Computed values

With PBEsol, we obtain for Ta2NbRu3 (P4/mmm, tetragonal) (+1.5% shear strain between [100] and [001]) a density of states within about 0.2 eV of the Fermi level of 0.759 states/eV per atom, an energy relative to the unstrained cell of 0.892 meV/atom and a shear stress of 1.197 GPa.
With PBE, we obtain for Hf3CoRu2B3 (Amm2, orthorhombic) (+2% biaxial strain in the (100) plane) (remark: doubtful: the average over energy may be far from the value at the Fermi level itself, and can even change the other way) a density of states within about 0.2 eV of the Fermi level of 0.240 states/eV per atom.
With PBE, we obtain for S (Pm-3m, cubic) (+0.5% uniaxial strain along [111]) (remark: doubtful: the k-mesh, or the interpolation on it, may be too coarse) a lattice constant a of 2.577 Å, a density of 3.112 g/cm³, a mean distance to the nearest neighbour of 2.577 Å, a shortest distance from S to its first shell of neighbours of 2.577 Å, a longest distance from S to its first shell of neighbours of 2.577 Å and a mean transverse strain of -0.274 %. In the lab, unstrained S (octahedral (orthorhombic), Fddd) shows a density of 2.07 g/cm³ (273 K).
Calculations on Hf4AlN3 (P63/mmc) (+0.5% biaxial strain in the (0001) plane) with PET-OMAD-S (machine-learned potential) yield a volume of 13.5 Å³/atom.
Calculations on a sheet of ordered VS1.5Se0.5 (+2% biaxial strain in its plane) with r2SCAN+rVV10 (remark: doubtful) yield an electron affinity of 5.64 eV.
With r²SCAN, we obtain for Sc2InN3 (P-3m1) a lowest optical phonon at the zone centre (negative if imaginary) of 123.5 cm⁻¹, a mean electronic relative permittivity of 8.377, a long-wavelength refractive index (mean over directions) of 2.894 and a birefringence (extraordinary less ordinary index) of -0.048.
Calculations on MgFe3B2 (P6422) with PBE yield a largest spin moment on one atom of 2.210 μB.
Calculations on BaAl4 (I4/mmm, tetragonal) with revPBE yield a density of states within about 0.2 eV of the Fermi level of 0.267 states/eV per atom.
With revPBE, we obtain for a sheet of HfVS2Se2 a density of states within about 0.2 eV of the Fermi level of 0.404 states/eV per atom, a spin polarisation near the Fermi level of 78.44 % and a largest spin moment on one atom of 1.097 μB.
With PBEsol, we obtain for ordered Sn0.5Si0.125Ge0.375 (P3m1, trigonal) (+1.5% biaxial strain in the (0001) plane) a density of states within about 0.2 eV of the Fermi level of 0.107 states/eV per atom, an energy relative to the unstrained cell of 3.801 meV/atom and a mean in-plane stress, positive in tension of 1.565 GPa.
With PBE, we obtain for Sc3InN4 (R-3m) a hole mass (harmonic mean over directions) of 0.405 m_e.
With PBEsol, we obtain for InGaS3 (R32, rhombohedral) (remark: doubtful: it includes the strain energy of another functional's geometry) a formation energy of -0.55 eV/atom.
Calculations on HfZrNbN3 (Imm2) with PBEsol yield a volume of 11.2 Å³/atom.
With PBE+D3(BJ), we obtain for Te-I (-3% uniaxial strain along [1-100]) a lowest optical phonon at the zone centre (negative if imaginary) of 76.82 cm⁻¹.
Calculations on W2Mn3Si (P63/mmc) (-3.6% uniaxial strain along [0001], other dimensions held) with SCAN yield a magnetic moment of 0.78 μB/atom.
Calculations on MgTiO3 perovskite (Pnma, orthorhombic) with r²SCAN yield a volume of 9.8 Å³/atom. Measurements on MgTiO3 (R-3) find a volume of 10.26 Å³/atom (diffraction).
With MEAM (force field), we obtain for PtNi2 (Cmcm) a volume of 12.3 Å³/atom.
With PBEsol, we obtain for Na6Cl5I (Cmmm, orthorhombic) (+1.5% biaxial strain in the (001) plane) an electron effective mass of 0.37 m_e.
With WC, we obtain for ordered Sc0.25Ga0.5Al0.25N (P3m1, trigonal) (at 4 GPa) a calculated smallest direct gap of 2.586 eV.
With PBEsol, we obtain for Ga4InP4As (R3m) a density of 4.550 g/cm³, a mean distance to the nearest neighbour of 2.380 Å, a lattice constant a of 3.936 Å, a lattice constant c of 48.36 Å and a mean distance from the In site to its 4 nearest neighbours of 2.492 Å.
Calculations on ordered In0.5Ga0.5As (Cm, monoclinic) (+2.4% uniaxial strain along [010], other dimensions held) with PBEsol yield a mean distance to the nearest neighbour of 2.512 Å, a shortest distance from As to its first shell of neighbours of 2.448 Å and a longest distance from As to its first shell of neighbours of 2.664 Å.
With PBE, we obtain for Ni3Hg2Ga (P4/mmm, tetragonal) a density of 12.19 g/cm³, a mean distance to the nearest neighbour of 2.620 Å, a lattice constant a of 2.993 Å, a lattice constant c of 9.840 Å and a mean distance from the Hg site to its 14 nearest neighbours of 2.918 Å.
With PBEsol, we obtain for spinel AgIn5S8 (+2% biaxial strain in the (001) plane) a density of 4.895 g/cm³, a mean distance to the nearest neighbour of 2.515 Å, a shortest distance from S to its first shell of neighbours of 2.475 Å, a longest distance from S to its first shell of neighbours of 2.717 Å and a strain normal to the (001) plane of -2.973 %. Measurements on unstrained AgIn5S8 (spinel, Fd-3m) find a density of 4.85 g/cm³ (experimental, not X-ray).
Calculations on Pb2CoHgO4 (P4/mmm, tetragonal) with PBEsol yield a volume of 16.2 Å³/atom.